At the DFT-PBEsol level, Nb₄FeP in P4/mcc shows a density of states within about 0.4 eV of the Fermi level of 0.976 states/eV per atom.
At the DFT-HSE06 level, La₂Pt₂Au in P4/mbm (remark: doubtful) shows a density of states within about 0.2 eV of the Fermi level of 0.445 states/eV per atom.
At the DFT-HSE06 level, neutral antisite Nb on the Co sublattice (Nb_Co) in NbCo₄Ag in F4̄3m (24-site supercell, all Δμ = 0 relative to the elemental phases) (remark: doubtful: it includes the strain energy of another functional's geometry) shows a defect formation energy of 0.82 eV.
At the WC level, a (0001) thin film of Pt₃Zn₂ (parent-cubic {111} orientation, thickness of about 11 Å, with replacement of the outermost platinum by nickel) shows a density of states within about 0.2 eV of the Fermi level of 0.728 states/eV per atom.
According to DFT-HSE06, the neutral Se vacancy (V_Se) (site 3 of 3) in PbCd₅S₃Se₃ in Cm (36-atom supercell) has a calculated widest gap near the Fermi level of 1.628 eV and a calculated gap between filled and empty levels of 1.628 eV.
According to DFT-r2SCAN, a (100)-oriented surface of HfNb₂CN₂ in I4mm (t_film = 9.4 Å) has a density of states within about 0.2 eV of the Fermi level of 0.356 states/eV per atom.
At the PBEsol+D3(BJ) level, CuAg₃Ge₂S₆ in P1 (remark: doubtful: it includes the strain energy of another functional's geometry) shows an energy of mixing from Cu2GeS3 and Ag2GeS3 in the Cc structure of 3.612 meV/atom.
According to DFT-HSE06, a (101)-oriented surface of Ti₄VGe₃ in I4/mcm (t_film = 4.4 Å) (remark: doubtful: it includes the strain energy of another functional's geometry) has a surface energy of 2.02 J/m².
At the DFT-HSE06 level, Pb in I4₁/amd shows a volume of 31.9 Å³ per atom. In the lab, Pb (Fm-3m) shows a volume of 30.32 Å³/atom (diffraction).
At the N12 level, the (10-10) surface of Rh2Ga2Ge in P-3m1 (14.3 Å film) (remark: doubtful: it includes the strain energy of another functional's geometry) shows a surface energy of 1.56 J/m².
According to DFT-r2SCAN, a (110)-oriented surface of RuNi₃Al₄ in P4/mmm (t_film = 4.2 Å) has a mean distance to the nearest neighbour of 2.448 Å, a distance between the film's outermost nuclei of 2.249 Å and a shortest distance between two atoms of 2.426 Å.
At the PET-OMat-S (machine-learned potential) level, Co substituting for Ag (site 2 of 3) in Ag4SiSe4 in Cm (1 in 16) shows a substitution energy of 1.05 eV.
According to HSE12s, the neutral O vacancy (Vac_O) (next to 2 Cr and 4 Mg) in Mg₆VCrO₈ in P4/mmm (32-atom supercell) has a net spin moment of the cell of 2 μB and a largest spin moment on one atom of 3.364 μB.
According to rMGGAC, a sheet of Pd2GeO6 has a calculated widest gap near the Fermi level of 2.180 eV and a calculated gap between filled and empty levels of 2.180 eV.
According to HSEsol, a (010)-oriented surface of BaScCuSe₃ in P2₁/m (t_film = 4.0 Å) has an ionization potential of 5.79 eV.
According to DFT-HSE06, Ge at the Mo position (Ge_Mo) in fergusonite CaMoO₄ (on 1 of 4 sublattice sites) has a substitution energy of 6.30 eV.
According to PET-OMat-S (machine-learned potential), Ta₃Mo in Pmma has an energy of formation of -0.09 eV per atom.
According to r²SCANh, B6P5N in P-62m (remark: doubtful: it includes the strain energy of another functional's geometry) has an energy of mixing from BN and BP in the P63/mmc structure of 159.3 meV/atom.
According to GAM, a (101̄0)-oriented surface of MgYPd in P6̄2m (t_film = 19.2 Å) (remark: doubtful: it includes the strain energy of another functional's geometry) has a surface energy of 1.36 J/m².
At the DFT-PBEsol level, La4PSe2S in I4/mmm shows a volume of 26.4 Å³ per atom.
According to BLYP, the neutral Hg vacancy (V_Hg) in BaHg₂ in Imma (24-atom supercell) has a density of states within about 0.4 eV of the Fermi level of 0.654 states/eV per atom.
At the DFT-HSE06 level, a substitutional Zn atom (Zn_Fe) in fcc Fe in Fm3̄m (on 1 of 27 sublattice sites) shows a density of states within about 0.4 eV of the Fermi level of 0.547 states/eV per atom, a spin polarisation near the Fermi level of -54.84 %, a net spin moment of the cell of 76.95 μB and a largest spin moment on one atom of 3.114 μB.
At the SOGGA level, Hf₃Zr₃Ga₂O₂ in Cm shows an energy of formation of -1.42 eV per atom.
According to DFT-HSE06, BeMg₂SeS₂ in Cm has a hole mass (harmonic mean over directions) of 0.642 m_e.
At the HSE03 level, P at the O position (P_O) (next to 4 Zn) in MgZn₇O₈ in I4̄2m (on 1 of 16 sublattice sites) shows a calculated gap between filled and empty levels of 0.000 eV.
According to DFT-r2SCAN, a (100)-oriented surface of MnFe₂Ga in Immm (t_film = 8.8 Å) has a net moment of 2.27 μB per atom.
At the DFT-r2SCAN level, Pd₂InGa in P4/mmm shows a lattice constant a of 3.085 Å and a lattice constant c of 6.724 Å.
According to PBE0, AlGa₄NP₄ in P1 has a calculated band gap of 3.04 eV.
According to DFT-HSE06, Mn substituting for Si in Si2CN4 in Aea2 (12.5% Mn) (remark: doubtful: two programs disagree under PBEsol) has a largest spin moment on one atom of 2.900 μB.
According to DFT-HSE06, Li₃SbO₄ in P2/c has a density of 4.550 g/cm³, a mean distance to the nearest neighbour of 1.995 Å, a lattice constant a of 5.117 Å, a lattice constant b of 6.080 Å, a lattice constant c of 5.109 Å and a β of the conventional cell of 108.4 °. In experiments on it, a = 5.158, b = 6.092, c = 5.14 Å (powder, X-ray Rietveld refinement, on the paper's own axes).
At the DFT-HSE06 level, PtSi₃As₂ in P1 shows a calculated widest gap near the Fermi level of 0.770 eV and a calculated gap between filled and empty levels of 0.770 eV.
According to DFT-PBEsol, a (112̄0)-oriented surface of BaMg₂Au in R3m (t_film = 9.6 Å) has a work function of 3.01 eV.